{"compound": "MgAgInSe2S", "space_group": "P1, No. 1", "method": "hybrid DFT (HSE06)", "V/N [Å^3/atom]": 26.3}
{"compound": "Mo3Co2NiSi3", "space_group": "P3m1", "system": "-1% uniaxial strain along [1-100]", "method": "DFT (r2SCAN)", "V/N [Å^3/atom]": 14.1}
{"compound": "BaNb5O8", "space_group": "P4/m, No. 83", "method": "DFT (r2SCAN)", "V/N [Å^3/atom]": 12.9}
{"compound": "Ca2MnCl6", "space_group": "R-3", "method": "BEEF-vdW", "V/N [Å^3/atom]": 28.2}
{"compound": "Nb2Co7", "space_group": "C2/m", "system": "-1.6% biaxial strain in the (100) plane", "method": "DFT-PBEsol", "V/N [Å^3/atom]": 11.5}
{"compound": "YAP (yttrium monoaluminate)", "system": "(100) biaxial strain, ε = +1%", "expt.": "unstrained YAlO3 (P63/mmc): volume 12.34 Å³/atom (diffraction)", "method": "DFT-PBEsol", "V/N [Å^3/atom]": 10.3}
{"compound": "Co8Sn", "space_group": "I4/mmm, No. 139", "system": "FM", "method": "DFT-PBEsol", "V/N [Å^3/atom]": 11.3}
{"compound": "Ga5P2AsSb2", "space_group": "I-4m2, No. 119", "method": "MS1", "V/N [Å^3/atom]": 24.2}
{"compound": "CuSbSn", "space_group": "R-3m", "method": "PET-OMat-S (machine-learned potential)", "remark": "doubtful: it relaxed to a cell whose proportions differ from the given one's by over 8%", "V/N [Å^3/atom]": 23.4}
{"compound": "Sn4Mg2S3Se3", "space_group": "C2/m, No. 12", "system": "at a pressure of 6 GPa", "method": "DFT-PBEsol", "V/N [Å^3/atom]": 21.4}
{"compound": "Ta8Li", "space_group": "I4/mmm, No. 139", "method": "PET-OMAD-S (machine-learned potential)", "V/N [Å^3/atom]": 17.1}
{"compound": "CaAg6Pb2", "space_group": "P4/mmm, No. 123", "method": "r²SCAN+SOC", "V/N [Å^3/atom]": 22.1}
{"compound": "NbW2Al", "space_group": "I4/mmm, No. 139", "method": "DFT (r2SCAN)", "V/N [Å^3/atom]": 16.0}
{"compound": "Ta4Os2NiPdSn4", "space_group": "I-4", "system": "+3% biaxial strain in the (001) plane", "method": "DFT-PBEsol", "V/N [Å^3/atom]": 19.8}
{"compound": "CO2 (carbon dioxide)", "space_group": "P4_2/mnm, No. 136", "system": "at a pressure of 2 GPa", "expt.": "CO2 (Pa-3) at ambient pressure: volume 14.82 Å³/atom (150 K, diffraction)", "method": "PBEsol+D3", "V/N [Å^3/atom]": 11.8}
{"compound": "NiSiP2", "space_group": "P-4m2, No. 115", "system": "C222 site ordering", "method": "PET-OMat-S (machine-learned potential)", "V/N [Å^3/atom]": 17.0}
{"compound": "La5Lu3Sb8", "space_group": "R-3m, No. 166", "method": "DFT (r2SCAN)", "V/N [Å^3/atom]": 32.6}
{"compound": "wurtzite gallium(III) arsenide", "space_group": "P6_3mc, No. 186", "expt.": "GaAs (F-43m): volume 22.59 Å³/atom (diffraction)", "method": "DFT-PBEsol", "V/N [Å^3/atom]": 23.0}
{"compound": "RhCo2", "space_group": "Fd-3m", "method": "DFT (LDA)", "V/N [Å^3/atom]": 11.5}
{"compound": "Ti6CSe2", "space_group": "C2/m, No. 12", "method": "PET-OMat-S (machine-learned potential)", "V/N [Å^3/atom]": 15.0}
{"compound": "A15 Nb3Sn", "space_group": "Pm-3n", "system": "+2.4% uniaxial strain along [001]", "expt.": "unstrained Nb3Sn (Pm-3n): volume 18.64 Å³/atom (diffraction)", "method": "r²SCAN+SOC", "V/N [Å^3/atom]": 18.8}
{"compound": "Hf4Ag3AuCu16", "space_group": "P-43m, No. 215", "method": "DFT-PBEsol", "V/N [Å^3/atom]": 13.5}
{"compound": "Mn6ZnSnN2", "space_group": "P4/mmm", "system": "+1% uniaxial strain along [100]", "method": "DFT-PBEsol", "V/N [Å^3/atom]": 10.8}
{"compound": "PbZnSn2SeS3", "space_group": "Cm", "method": "DFT-PBEsol", "V/N [Å^3/atom]": 23.5}